Al2MnCu (space group No. 123) by r²SCAN => net moment 0.66 μB per atom
Mn2FeSn (space group No. 40) by LDA => net moment 1.59 μB per atom [expt.: Mn2FeSn (alloy, P63/mmc): saturation moment per atom 1.045 μB (5 K, neutron powder diffraction)]
Heusler VCo2Sn by PBEsol => net moment 0.74 μB per atom [expt.: saturation moment per atom 0.3 μB (L2_1)]
Bi3Fe3S8 (space group No. 166) by r²SCAN => net moment 0.93 μB per atom
Mn3Ga (space group No. 187) by PBE (remark: doubtful) => net moment 0.35 μB per atom [expt.: Mn3Ga (D0_22, I4/mmm): saturation moment per atom 0.1 μB]
GdRuPdSi2 (space group No. 119) by r²SCAN => net moment 1.45 μB per atom
TaMnGe4 (space group No. 12) by PBEsol => net moment 0.18 μB per atom
CuNi (space group No. 123) by WC => net moment 0.23 μB per atom
Ti3CrN4 (space group No. 12) by r²SCAN => net moment 0.17 μB per atom
TbLaTe6 (space group No. 38), 2D sheet, 1 monolayer by PBE+D3(BJ) (remark: not the ground state) => net moment 0.75 μB per atom
MgNiO2 (11-20) surface (space group No. 166), 7.5 Å thick film by LDA => net moment 0.40 μB per atom
EuFe2As2 (space group I4/mmm) by r²SCAN => net moment 2.16 μB per atom [expt.: EuFe2As2 (Fmmm): saturation moment per atom 1.4 μB (in a saturating field, along c, 2 K, SQUID magnetometry)]